First-principles data

Calculations on the lanthanum aluminum indium oxide LaAlIn₂O₆ (space group R3̄, rhombohedral) with DSH yield a calculated lowest direct bandgap of 5.583 eV.

With mBJ, we obtain for C₂INO (space group P1̄, triclinic) (external pressure of 8 GPa) a calculated lowest direct bandgap of 1.496 eV.

With WC, we obtain for Mg₃HgS₂Se₂ (space group R3m, rhombohedral) (cell parameters taken from Cd₃HgS₂Se₂) a calculated lowest direct bandgap of 0.920 eV.

Calculations on Hg₃Zn₅S₇Se (space group P3m1, trigonal) with optB88-vdW yield a calculated lowest direct bandgap of 0.292 eV.

Calculations on Li₇O₂Cl₃ (space group I4/mmm, tetragonal) (cell parameters taken from Li₇O₂Br₃) with r²SCAN yield a calculated lowest direct bandgap of 5.557 eV.

Calculations on Ag₂ZnSiTe₄ (space group I4̄, tetragonal) (cell parameters taken from Ag₂ZnTiTe₄) with HSE06 yield a calculated lowest direct bandgap of 1.469 eV.

With r2SCAN+rVV10, we obtain for the barium tin fluoride Ba₂SnF₆ (space group Immm, orthorhombic) a calculated lowest direct bandgap of 4.701 eV.

With HSE06, we obtain for Al₆P₅As (space group P4̄m2, tetragonal) (-1.6% strain applied along the [001] axis) a calculated lowest direct bandgap of 2.096 eV.

With GGA-PBEsol, we obtain for ordered Mg₀.₄Zn₀.₆Se (space group R3m, rhombohedral) a calculated lowest direct bandgap of 1.497 eV.

With B3PW91, we obtain for the zinc beryllium telluride Zn₂Be₃Te₅ (space group I4̄m2, tetragonal) a calculated lowest direct bandgap of 3.116 eV.

In the lab, MgGeN2 (Pna21) shows a band gap of 4.28 eV (film, optical transmittance). Calculations on MgGeN2 (space group R3m) with rev-vdW-DF2 (remark: doubtful: the gap is so narrow that the bands may be crossed or inverted) yield a calculated lowest direct bandgap of 0.134 eV.

Measurements on unstrained ZnS (zincblende, F-43m) find a band gap of 3.54 eV (300 K, direct). Calculations on 15R-ZnS (space group R3m) (-4.5% uniaxial strain along [1-100]) with r2SCAN+D4 yield a calculated lowest direct bandgap of 2.623 eV.

Calculations on AgBSnO₄ (space group I4̄, tetragonal) with HSE06 yield a calculated lowest direct bandgap of 2.880 eV.

With HSE06, we obtain for SrMg₂P₂O₈ (space group P3̄, trigonal) a calculated lowest direct bandgap of 6.687 eV.

Calculations on Al₃As₂Sb (space group P3m1, trigonal) with r²SCAN yield a calculated lowest direct bandgap of 1.176 eV.

With GGA-PBEsol, we obtain for CaAl2Si2O8 (space group P-3) a calculated lowest direct bandgap of 4.961 eV.

Calculations on RbCdClBr2 (space group P21/m) (+1.5% biaxial strain in the (001) plane) with HISS yield a calculated lowest direct bandgap of 4.864 eV.

With PBE0+SOC, we obtain for AgGa₂SbTe₂ (space group I4̄m2, tetragonal) (cell parameters taken from AgGa₂AsTe₂) a calculated lowest direct bandgap of 1.085 eV.

When unstrained SrCl2 (Fm-3m) is measured, the band gap is 7.5 eV. With evGW0@r2SCAN, we obtain for cubic SrCl₂ ((111)-plane biaxial strain: +2.4%, cell clamped out of plane) a calculated lowest direct bandgap of 8.246 eV.

Calculations on the scandium aluminum arsenide ScAl₄As₅ (space group I4̄, tetragonal) with r2SCAN+SOC yield a calculated lowest direct bandgap of 2.163 eV.

With r2SCANh, we obtain for ordered Mg₀.₇₅Zn₀.₂₅O (space group Pmmm, orthorhombic) ((001) plane strained biaxially by -1.2%) a calculated lowest direct bandgap of 5.375 eV.

When In6P5Sb (alloy, F-43m) is measured, the band gap is 1.03 eV (film, 10 K, fit to optical absorption spectrum). Calculations on In6P5Sb (space group C222) (on the lattice of In6P5As) with HSE06 yield a calculated lowest direct bandgap of 1.118 eV.

Calculations on half-Heusler TaCoSn (space group F4̄3m, cubic) with HSE06 yield a calculated lowest direct bandgap of 1.958 eV and a reciprocal of the direction-averaged inverse hole effective mass of 1.123 mₑ.

Experimentally, unstrained Cu2HgGeS4 (high-temperature orthorhombic, Pmn21) has a band gap of 1.6 eV. Calculations on stannite Cu₂HgGeS₄ (shear strain of +3.38% between the [001] and [110] directions) with HSE12s+SOC yield a calculated lowest direct bandgap of 1.422 eV, a strain energy per atom of 2.901 meV/atom and a shearing stress of 1.360 GPa.

When unstrained CuNbO3 (C2/m) is measured, the smallest direct gap is 2.09 eV (powder, diffuse reflectance). With HSE06, we obtain for the copper niobium oxide CuNbO₃ (space group C2/m, monoclinic) ((001) plane strained biaxially by +0.8%) a calculated lowest direct bandgap of 2.209 eV.

As measured, unstrained Al2O3 (R-3c) has a band gap of 8.8 eV. With DD-PBE0, we obtain for θ-Al₂O₃ (+2.4% uniaxial deformation along [100], cell otherwise fixed) a calculated lowest direct bandgap of 8.040 eV.

With LDA, we obtain for double perovskite LiLa₂TaO₆ a calculated lowest direct bandgap of 3.945 eV.

Calculations on In₃Al₂P₃Sb₂ (space group R3m, rhombohedral) with HSE06 yield a calculated lowest direct bandgap of 0.236 eV.

With HISS+SOC, we obtain for NaIn₃P₂Te₂ (space group P4̄m2, tetragonal) (cell parameters taken from AgIn₃P₂Te₂) a calculated lowest direct bandgap of 1.767 eV.

Calculations on Lu2OSeF2 (space group R-3m) (+1% biaxial strain in the (11-20) plane) with GGA-PBEsol yield a calculated lowest direct bandgap of 2.626 eV.

With HSE12, we obtain for the sodium lithium tantalum sulfide NaLiTa₂S₄ (space group P3̄m1, trigonal) a calculated lowest direct bandgap of 2.253 eV.

With r2SCANh, we obtain for HgZnSSe (space group R3m, rhombohedral) ((0001) plane strained biaxially by -1%) a calculated lowest direct bandgap of 0.635 eV, a strain energy per atom of 1.555 meV/atom and a mean in-plane stress (negative in compression) of -1.037 GPa.